Simulation summary

At the r²SCAN+D3(BJ) level, AgCuHgSnS4 [I-4, tetragonal] ((100)-plane biaxial strain: +0.5%) shows an energy relative to the unstrained cell of 0.180 meV/atom and a mean in-plane stress, positive in tension of 0.254 GPa.
At the SCAN level, La2RuCu3 [R-3m] shows a density of states within about 0.2 eV of the Fermi level of 0.571 states/eV per atom.
According to LDA, FeB-type TiSi has a density of states within about 0.2 eV of the Fermi level of 0.295 states/eV per atom.
According to HSE06, YNi2Al3 [P6/mmm] (remark: without LO-TO splitting) has a top optical phonon of 478 cm⁻¹.
According to PBEsol, Ga7P3As3Sb [R3m, rhombohedral] (under uniaxial strain of +2.4% in the [0001] direction) (remark: without LO-TO splitting) has a top optical phonon of 353 cm⁻¹.
At the MS2 level, Pd8CuAu intermetallic [Cmmm, orthorhombic] shows a density of states within about 0.4 eV of the Fermi level of 1.327 states/eV per atom.
At the r2SCAN level, C11b Ti2Pd shows a resistivity at 300 K of 15.4 μΩ cm.
According to r2SCAN, KLiSO4 [F-43m, cubic] has an energy of formation of -2.06 eV per atom.
According to PBEsol, ordered AlAs0.5Sb0.5 [I-42d, tetragonal] ((001)-plane biaxial strain: +1.2%) (remark: without LO-TO splitting) has a top optical phonon of 351 cm⁻¹.
At the r2SCAN level, hafnium molybdenum vanadium carbide (Hf2Mo3VC6) [P3m1, trigonal] (using the Hf2Ta3VC6 cell parameters) shows a density of states within about 0.4 eV of the Fermi level of 0.458 states/eV per atom.
According to HSE06, potassium gold copper telluride (K2AuCuTe2) [P-6m2, hexagonal] has a calculated band gap of 0.35 eV.
At the rev-vdW-DF2 level, cesium magnesium copper selenide (CsMgCuSe2) [Cmme, orthorhombic] (remark: doubtful) shows a mean electron mass of 0.40 electron masses.
According to HSE12s, RbLiI2O6 [Pm, monoclinic] has a calculated band gap of 4.92 eV.
According to optB86b-vdW, indium scandium oxide (InScO2) [R-3m, rhombohedral] has a density of states within about 0.2 eV of the Fermi level of 0.264 states/eV per atom and a mean Fermi velocity of 3.922 10⁵ m/s.
At the HSE06 level, MgO2 [Pa-3] (-1% biaxial strain in the (001) plane) shows a calculated band gap of 6.38 eV. In experiments on MgO2 (Pa-3), the optical gap is 4.41 eV (nanostructure, UV-Vis absorption).
According to HSE06, zinc-blende CuBr (at a pressure of 1 GPa) has a calculated band gap of 2.15 eV. When CuBr (cubic, F-43m) at ambient pressure is measured, the band gap is 2.94 eV (300 K, direct).
According to r2SCAN, Cd2Zn3S2Te3 [R3m, rhombohedral] has a calculated band gap of 0.50 eV.
According to LDA, ScSb2O4Cl [P4/mmm, tetragonal] has a calculated smallest direct gap of 1.391 eV.
According to r2SCAN, BeCuAgSiS4 [I-4, tetragonal] has a volume of 17.9 Å³ per atom.
At the HISS level, CsLiGeF6 [P312, trigonal] ((0001)-plane biaxial strain: -1.5%) shows a calculated smallest direct gap of 9.712 eV, an energy relative to the unstrained cell of 1.309 meV/atom and a mean in-plane stress, positive in tension of -0.848 GPa.
According to PBEsol+D3(BJ), Cu2GeSTe2 [Cm] has a density of states within about 0.4 eV of the Fermi level of 0.312 states/eV per atom.
According to HSE06, lanthanum copper iridium phosphide (LaCuIrP2) [I-4m2, tetragonal] has a lowest optical phonon at the zone centre (negative if imaginary) of 73.17 cm⁻¹.
At the LMBJ level, strontium aluminum carbide (SrAl2C2) [P-3m1, trigonal] shows a mean electron mass of 0.41 electron masses.
According to r2SCAN, Mo2Ag2Cu intermetallic [I4mm, tetragonal] (at a pressure of 4 GPa) (remark: without LO-TO splitting) has a top optical phonon of 234 cm⁻¹.
According to PBEsol, TaMoCo4 intermetallic [F-43m, cubic] has a bulk modulus of 287 GPa.
According to LDA, In3BN4 [P-43m, cubic] (at a pressure of 9 GPa) has a volume of 11.6 Å³ per atom.
At the r2SCAN level, magnesium zinc cobalt oxide (Mg2ZnCo2O5) [Imm2, orthorhombic] shows a largest spin moment on one atom of 2.505 μB.
According to BLYP+D3(BJ), Ag2HgGeTe4 [I-42m, tetragonal] has an energy of formation of 0.06 eV per atom.
According to r²SCAN+D3(BJ), La2SeF2Cl2 [R-3m, rhombohedral] (uniaxial [1-100] strain of +2.4%, laterally clamped) has an energy relative to the unstrained cell of 5.035 meV/atom and a uniaxial stress, positive in tension of 2.878 GPa.
At the PET-OMAD-S (machine-learned potential) level, Ga2Sb4N3As3 [Pmm2, orthorhombic] shows an energy of formation of 0.37 eV per atom.
According to PBEsol, InAl2P2As [I-4m2, tetragonal] has a density of 3.709 g/cm³, a mean distance to the nearest neighbour of 2.422 Å, a lattice constant a of 4.011 Å, a lattice constant c of 17.01 Å and a mean distance from the As site to its 4 nearest neighbours of 2.456 Å.
According to MN12-SX, TaVSi2P2 [P4mm, tetragonal] has a density of states within about 0.2 eV of the Fermi level of 0.133 states/eV per atom.